HSE06@PBE run on tetragonal LaSH (P4/nmm), (100) surface plane, 16.3 Å film finished: ionization energy = 4.15 eV
PBE0@PBE run on BiSbSTe2 (Pm), (010) surface, 14.7 Å film finished: calculated bandgap energy = 1.51 eV
SevenNet-l3i5 (machine-learned potential) run on trigonal NiCo₂Si₆ (P3̄m1), (112̄0) surface plane, 3.8 Å film finished: surface formation energy = 1.58 J m-2
LDA run on cubic Sr₂TiSnO₆ (Fm3̄m) (remark: doubtful: the cell and its end members may not have kept one structure) finished: mixing enthalpy with respect to Pm3̄m SrTiO₃ and Pm3̄m SrSnO₃ = -2.578 meV/atom
PET-OMAD-S (machine-learned potential) run on BiScSb₂Se₂Te₄, nanosheet finished: enthalpy of formation = -0.49 eV per atom
PBE run on tetragonal Ti₂HfCN₂ (I4/mmm), neutral Hf_Ti, 30-atom cell finished: average outward displacement of the defect's nearest neighbors = 0.028 Å, largest atomic shift in the host crystal = 0.067 Å
PBE run on tetragonal Si₃C (P4̄m2), P_Si (next to 2 C), 16.7% P finished: density of electronic states g(E) within roughly 0.4 eV on either side of the Fermi level = 0.179 states/eV per atom
r2SCAN run on trigonal WMoB (P3m1), neutral V_B, 27-atom cell finished: density of electronic states g(E) within roughly 0.4 eV on either side of the Fermi level = 0.459 states/eV per atom
LDA run on Mo3InSe3 (P63/m), (0001) surface, 11.1 Å film finished: WF = 4.72 eV
PBE run on hexagonal ordered Sn₀.₅Si₀.₅C (P6₃mc), (112̄0) surface plane, 5.0 Å film finished: calculated bandgap energy = 0.15 eV
Stillinger-Weber (force field) run on CdHgZnTe3 (Imm2) finished: Voigt–Reuss–Hill shear modulus = 17.77 GPa, VRH Young's modulus = 47.21 GPa, νH = 0.328, polycrystalline longitudinal sound velocity = 3.244 km/s, polycrystalline transverse sound velocity = 1.641 km/s, elastic Debye temperature θD = 172.7 K
PBEsol run on Sb₂SeTe₂, neutral V_Sb (next to 6 Te) in a sheet, 35-atom cell finished: largest on-site spin moment = 0.063 Bohr magnetons
PET-OMat-S (machine-learned potential) run on FeNiB2 (Pmc21), (010) surface, 7.8 Å film finished: surface formation energy = 2.31 J m-2
PBEsol run on orthorhombic HfSiC₂ (Cmc2₁), neutral V_C (next to 3 Hf and 1 Si), under +1.5% of biaxial strain in the (10-10) plane (on the ordered crystal's own axes), 32-atom cell (remark: doubtful: the moment doesn't fit the electron count, so bands are partly filled on this k-mesh) finished: calculated largest Eg near the Fermi energy = 0.419 eV, calculated highest occupied to lowest unoccupied eigenvalue gap = 0.000 eV
optB88-vdW run on monoclinic BiSbSeTe₂ (P2/m) (remark: doubtful: it includes the strain energy of another functional's geometry) finished: enthalpy of formation = -0.25 eV per atom
PBE run on trigonal RuIrCo (P3m1), (112̄0) surface plane, 6.6 Å film finished: WF = 4.51 eV
PBEsol run on monoclinic ordered Mg₀.₈Zn₀.₂O (C2/m), As_O (next to 5 Mg and 1 Zn), 1 in 15 finished: net spin magnetisation per cell = 0.999 Bohr magnetons, largest on-site spin moment = 0.322 Bohr magnetons
SevenNet-l3i5 (machine-learned potential) run on hexagonal SrAlGe (P6̄m2), (112̄0) surface plane, 6.4 Å film finished: surface formation energy = 0.65 J m-2
r2SCAN run on ilmenite NaSbO₃ (R3̄) finished: lattice constant a = 5.311 Å, lattice parameter c = 15.85 Å, D_calc = 4.960 g cm⁻³, mean distance to the closest neighbouring atom = 2.050 Å, average distance between Sb and its 6 nearest neighbours = 2.002 Å [experiment: a = 5.301, c = 15.932 Å (diffraction), density 4.82 g/cm³ (brizziite, specific gravity)]
r2SCAN run on orthorhombic PdNiGe₂ (Pmn2₁), (100) surface plane, 7.0 Å film finished: WF = 4.55 eV
PBE run on HfTiN2 (P4/nmm), (100) surface, 6.3 Å film finished: density of electronic states g(E) within roughly 0.2 eV on either side of the Fermi level = 0.541 states/eV per atom
RPBE run on SiO₂, thin (110)-oriented layer, about 9 Å thick, with Se for the outermost O finished: WF = 3.23 eV
PBEsol run on Si2GeSn (P3m1) finished: density of electronic states g(E) within roughly 0.4 eV on either side of the Fermi level = 0.077 states/eV per atom
PBE+D3(BJ) run on monoclinic SnGeSe₃S (Pm) finished: average distance between Se and its 3 nearest neighbours = 2.645 Å, average distance between S and its 3 nearest neighbours = 2.526 Å